formula, symmetry, case, theory, remark, result, experiment
Ge3SnSi2N8, Pm, -, PW91, doubtful, direction-averaged hole mass m_h (harmonic mean) 1.775 m_0, -
wurtzite ZnS, P63mc, "(10-10) surface, 9.8 Å film", DFT-r2SCAN, -, electron affinity (EA) 3.38 eV, "ZnS (cubic, F-43m): electron affinity = 3.9 eV (298 K)"
ThPt₃, No. 194, -, DFT-r2SCAN, -, length of lattice vector a 5.889 Å; c-axis length 5.018 Å; theoretical density 18.01 g/cm3; ⟨d_NN⟩ 2.856 Å; mean separation ⟨d⟩ between platinum and its 12 closest neighbors 2.982 Å, -
FeGa2Se4, P-42m, "neutral Se vacancy, 28-atom cell", DFT-PBE, -, DOS within ~0.4 eV of E_F 0.359 states/eV per atom; spin polarization near E_F 5.52 %; net spin magnetic moment per cell 0.419 Bohr magnetons; largest local spin magnetic moment μ_spin 3.185 Bohr magnetons, -
ordered Ta₀.₅Nb₀.₅Al₃, No. 12, "(010)-oriented surface, 3.9 Å thick", DFT-PBE, -, ⟨d_NN⟩ 2.659 Å; film thickness measured between the outermost atomic centers 2.041 Å; shortest interatomic distance d_min 2.639 Å, -
TiPtS4, P-3m1, "neutral Pt-on-Ti antisite, 24-atom cell", DFT (LDA), "doubtful: the average over energy may be far from the value at the Fermi level itself, and can even change the other way", DOS within ~0.4 eV of E_F 0.197 states/eV per atom, -
BeCdZnSe₃, No. 156, -, DFT-PBEsol, -, average volume per atom 22.3 Å^3/atom, -
2H-WS2, P63/mmc, -, rev-vdW-DF2, -, average volume per atom 18.0 Å^3/atom, volume = 17.68 Å³/atom (diffraction)
ordered Cs₀.₂₅Rb₀.₇₅Au, No. 123, "Cd on the Au site, dopant: Cd, 12.5%", DFT (LDA), -, length of lattice vector a 5.809 Å; c-axis length 7.517 Å; average of the 14 shortest interatomic distances from the doping site 3.732 Å; relative change in volume per atom 3.094 %, -
V2CO2, I-4m2, "sheet, 1 layer", PBE+D3(BJ), -, electron work function 5.33 eV, -
ordered Ge₀.₅Si₀.₅O₂, No. 113, "(001)-oriented surface, 16.7 Å thick", DFT-PBEsol, -, ⟨d_NN⟩ 1.804 Å; film thickness measured between the outermost atomic centers 15.58 Å; shortest interatomic distance d_min 1.753 Å, -
SrZn₂Sb₂, No. 164, "(101̄1)-oriented surface, 10.4 Å thick", r2SCAN+D4, -, electron affinity (EA) 3.80 eV, -
Pd2Si, I4/mmm, "Au substituting for Pd, under +1.5% of biaxial strain in the (001) plane, 1 in 16", DFT-PBEsol, -, length of lattice vector a 4.062 Å; c-axis length 5.545 Å; average of the 10 shortest interatomic distances from the doping site 2.707 Å; relative change in volume per atom 0.180 %, -
orthorhombic germanium(II) selenide, -, "sheet, 2-layer", rev-vdW-DF2, -, theoretical lowest direct band-gap energy E_dir 1.012 eV, "GeSe (Pnma): smallest direct gap = 1.52 eV (nanostructure, 4 layers, diffuse reflectance)"
cubic strontium titanium oxide, No. 221, "neutral Ti-on-Sr antisite, supercell size: 40 atoms", DFT-r2SCAN, -, theoretical maximum bandgap in the neighbourhood of the Fermi energy 2.051 eV; theoretical HOMO-LUMO energy gap ΔE_HL 0.068 eV, "undoped SrTiO3 (Pm-3m): band gap = 3.2 eV (powder, photoelectrochemical photocurrent spectrum)"
tetragonal hafnium dioxide, -, "(100)-oriented surface, 3.6 Å thick", DFT-r2SCAN, -, ionization potential (IP) 6.45 eV, -
gallium monophosphide, -, "(110)-oriented surface, 5.8 Å thick", PET-MAD-S 1.6 (machine-learned potential), -, specific surface energy 0.92 J/m2, "surface energy = 1.9 J/m² (zinc-blende, (110) face)"
ZnO, P42/mnm, -, RPBE, doubtful: it includes the strain energy of another functional's geometry, ΔE_f -1.28 eV atom⁻¹, "ZnO (hexagonal, P63mc): formation enthalpy = -348 kJ/mol, or -1.8 eV/atom (293 K)"
SiGe7, P-43m, -, DFT-PBE, doubtful, Hill-averaged Poisson ratio 0.179, -
NaMnP, No. 129, "neutral O in an interstitial position, 24-atom host supercell, chemical potentials taken from the elemental phases", DFT-PBEsol, -, defect formation energy -0.92 eV, -
ordered Ba₂RuTa₀.₅Nb₀.₅O₆, No. 139, -, MACE-MPA-0 (machine-learned potential), -, incompressibility 156 GPa, -
VNiP, No. 216, "(110)-oriented surface, 7.6 Å thick", DFT-PBE, -, DOS within ~0.2 eV of E_F 1.036 states/eV per atom; spin polarization near E_F 52.22 %; largest local spin magnetic moment μ_spin 2.096 Bohr magnetons, -
GeSc₂TiO₆, No. 146, -, optB88-vdW, -, ΔE_f -3.18 eV atom⁻¹, -
Zr, Cmcm, "Ca substituting for Zr, under -1.5% of biaxial strain in the (10-10) plane, 3.12% Ca", DFT-PBE, -, DOS within ~0.4 eV of E_F 1.111 states/eV per atom, -